In experiments on GaP (F-43m), the electron affinity is 3.7 eV. At the PBEsol+D3(BJ) level, a wurtzite gallium(III) phosphide(11-20) slab (7.8 Å thick) shows an E_vac − E_CBM of 3.8 eV.
At the DFT-PBEsol level, the (010) surface of HfTiO4 (Pc) (15.8 Å film) shows an E_vac − E_CBM of 4.8 eV.
At the DFT-r2SCAN level, a SrZnNF(100) slab (#129) (7.3 Å thick) shows an E_vac − E_CBM of 3.3 eV.
In experiments on SiO2 (amorphous), the electron affinity is 0.9 eV (298 K). According to DFT-PBE, the (001) surface plane of stishovite (silicon dioxide) (#136) (5.4 Å thick) has an E_vac − E_CBM of 3.8 eV.
According to DFT-r2SCAN, the (10-10) surface of Sc2InN3 (P-3m1) (8.4 Å film) has an E_vac − E_CBM of 3.3 eV.
At the DFT (LDA) level, a sheet of WTe2 (R3m) (2 layers) (remark: doubtful) shows an E_vac − E_CBM of 3.9 eV.
According to rev-vdW-DF2, an isolated sheet of PbBrI (#160) (2 monolayers) (remark: doubtful) has an E_vac − E_CBM of 4.0 eV.
At the PBE+D3(BJ) level, an isolated sheet of MnBi2Te4 (#166) (2 monolayers) shows an E_vac − E_CBM of 4.1 eV.
Measurements on TiO2 (rutile, P42/mnm) find an electron affinity of 4 eV (single crystal, derived from Au barrier height, assuming effective mass 9 m0, Au Schottky barrier). According to PW91, the (110) surface of rutile TiO2 (P42/mnm) (13.0 Å film) has an E_vac − E_CBM of 5.3 eV.
According to DFT-HSE06, a sheet of WMoTe4 (Cm) (2 layers) (remark: doubtful) has an E_vac − E_CBM of 3.7 eV.
At the HSE06@PBE level, a Zn2SeTe(11-20) slab (#156) (4.1 Å thick) shows an E_vac − E_CBM of 2.8 eV.
At the DFT (LDA) level, a sheet of HfSSe (P3m1) (2 layers) (remark: doubtful) shows an E_vac − E_CBM of 5.3 eV.
According to DFT-r2SCAN, the (010) surface of MgV2O6 (C2/m) (5.2 Å film) has an E_vac − E_CBM of 5.1 eV.
At the r2SCAN+D3(BJ)-ATM level, a (10-11) film of NaNbO3 (about 9 Å thick) shows an E_vac − E_CBM of 2.5 eV.
At the PBE+D3(BJ) level, an isolated sheet of SnSSe (#186) (4 monolayers) (remark: doubtful) shows an E_vac − E_CBM of 5.9 eV.
According to DFT-PBE, a Mg3ZnO4(11-20) slab (#166) (7.5 Å thick) has an E_vac − E_CBM of 3.4 eV.
Experiment gives Ta2O5 (phase not stated) an electron affinity of 3.3 eV. At the WC level, a tantala(010) slab (#65) (6.6 Å thick) shows an E_vac − E_CBM of 3.8 eV.
Experimentally, GeS (Pnma) has an electron affinity of 4.11 eV (photoemission ionisation energy minus band gap). According to PBE0@PBE, a sheet of orthorhombic GeS (Pnma) (1 layer) has an E_vac − E_CBM of 2.7 eV.
According to PBE0@PBE, a magnesium tungsten oxide(110) slab (#141) (4.8 Å thick) has an E_vac − E_CBM of 3.0 eV.
At the PBE+D3 level, an isolated sheet of As2Sb2SeTe5 (#6) (2 monolayers) (remark: doubtful) shows an E_vac − E_CBM of 4.1 eV.
According to DFT (LDA), a neutral sulfur-site vacancy in a sheet of molybdenum disulphide (+1.2% in-plane biaxial strain, 36-atom supercell) has an E_vac − E_CBM of 5.0 eV.
According to HSE06@PBE, an isolated sheet of BiSbTe3 (#160) (3 monolayers) (remark: doubtful) has an E_vac − E_CBM of 4.3 eV.
According to DFT-PBEsol, a MgCd2Te3(010) slab (#44) (6.9 Å thick) has an E_vac − E_CBM of 3.8 eV.
At the r2SCAN+D3(BJ) level, an isolated sheet of CdSnS2 (#160) (1-layer-thick film) (remark: doubtful) shows an E_vac − E_CBM of 5.4 eV.